DFT results

cubic perovskite CaFeO3 (Pm-3m) was studied in MS2, where its calculated band-gap energy equals 0.00 eV.
HfSiC2 (#186) ((0001) in-plane biaxial strain of +1.5%) was studied in GLLB-SC, where its calculated band-gap energy equals 2.33 eV.
Within PBEsol, ordered Ba0.5Ca0.5Si2 (#10) (under uniaxial strain of +2% in the [010] direction, other dimensions fixed) is found to have a calculated band-gap energy of 0.00 eV.
Within HSE06, paraelectric CsH2PO4 (uniaxially strained by -1.5% along [001]) is found to have a calculated band-gap energy of 7.11 eV.
Within HSE06@PBE, ordered AlSb0.75P0.25 (#215) ((001) in-plane biaxial strain of -1%) is found to have a calculated band-gap energy of 1.43 eV.
Measurements on unstrained CuInGeSe4 (tetragonal) find a band gap of 1.26 eV. CuInGeSe4 (I-4) (+2% biaxial strain in the (001) plane, other dimensions held) was studied in r2SCAN, where its calculated band-gap energy equals 1.01 eV.
When NbRh (Pmma) is measured, the band gap is 0 eV (B19, a metal, no gap). Within AM05, intermetallic NbRh (#51) is found to have a calculated band-gap energy of 0.00 eV.
GeBi2Sb2Te7 (P3m1) was studied in rev-vdW-DF2, where its calculated band-gap energy equals 0.25 eV.
Within HSE06, scandium indium gallium oxide (ScIn2GaO6) (#146) (uniaxially strained by -1.6% along [11-20]) is found to have a calculated band-gap energy of 4.26 eV.
barium gallium zirconium oxide (BaGa2ZrO6) (#123) (at the lattice parameters of BaAl2ZrO6) was studied in PW91, where its calculated band-gap energy equals 1.61 eV.
ordered PtS0.5Se1.5 (#11) was studied in r2SCAN+rVV10, where its calculated band-gap energy equals 0.00 eV.
titanium oxide (Ti6O) (#162) was studied in WC, where its calculated band-gap energy equals 0.00 eV.
Within PBE+D3(BJ), CsCl-type LiAu (Pm-3m) (+4.5% shear strain between [001] and [110]) is found to have a calculated band-gap energy of 0.00 eV.
In the lab, Ga0.25Al0.75As (alloy, F-43m) shows a band gap of 2.0 eV (300 K, indirect, Schottky barrier photoresponse). GaAl3As4 (Pmm2) was studied in HSE06, where its calculated band-gap energy equals 2.12 eV.
In the lab, Ga1.5Al0.5O3 (alloy, monoclinic beta, C2/m) shows a band gap of 5.15 eV (film, XPS energy loss onset). Within PBE, ordered Ga1.5Al0.5O3 (#8) (under uniaxial strain of +3.6% in the [100] direction, other dimensions fixed) is found to have a calculated band-gap energy of 2.46 eV.
ZrSi3O8 (#115) ((001) in-plane biaxial strain of +3%) was studied in HSE06@PBE, where its calculated band-gap energy equals 6.46 eV.
ordered Sc0.5In0.5N (#74) was studied in PBE0+D3(BJ), where its calculated band-gap energy equals 2.53 eV.
Within HSE06, lanthanum ruthenium aluminum oxide (La2RuAlO6) (#123) (4 GPa) is found to have a calculated band-gap energy of 0.00 eV.
Within PBEsol, HfSnGe2O8 (#35) ((010) in-plane biaxial strain of -2.4%) is found to have a calculated band-gap energy of 2.31 eV.
cadmium nickel chloride (CdNiCl4) (#12) (uniaxially strained by +2.4% along [010]) was studied in PBE0, where its calculated band-gap energy equals 5.06 eV.
PbSiGe2 (#25) was studied in PBE+SOC, where its calculated band-gap energy equals 0.00 eV.
Within mBJ, Ti5SiN8 (#216) ((001) in-plane biaxial strain of +1%) is found to have a calculated band-gap energy of 1.09 eV.
Experiment gives unstrained SiO2 (phase not stated) a band gap of 9.0 eV (300 K). beta-cristobalite SiO2 (#122) ((001) in-plane biaxial strain of +0.5%) was studied in GLLB-SC, where its calculated band-gap energy equals 10.07 eV.
ordered Ge0.25Si0.75O2 (#5) was studied in PBEsol, where its calculated band-gap energy equals 4.60 eV.
Measurements on GaN (hexagonal, P63mc) at ambient pressure find a band gap of 3.5 eV (0 K). gallium nitride (GaN) (#42) (1.5 GPa) was studied in HSE06, where its calculated band-gap energy equals 1.80 eV.
Within PBE, PtNiCu2Al4 (Pmmm) (-1% biaxial strain in the (001) plane) is found to have a calculated band-gap energy of 0.00 eV.
Within RPBE, TaNbO5 (P21/m) (+2.4% biaxial strain in the (001) plane) is found to have a calculated band-gap energy of 1.61 eV.
Pb3GeSn2 (#44) (under +3% shear between [100] and [010]) was studied in PBE, where its calculated band-gap energy equals 0.00 eV.
Within PBE, ordered NaCl0.8Br0.2 (#139) is found to have a calculated band-gap energy of 4.70 eV.
aluminum chloride (AlCl3) (#12) was studied in r2SCAN, where its calculated band-gap energy equals 5.82 eV.
Zn4Te3O (P-43m) was studied in PBE+D4, where its calculated band-gap energy equals 0.00 eV.
ordered RbCl0.8I0.2 (#123) (1.5 GPa) was studied in SCAN, where its calculated band-gap energy equals 4.67 eV.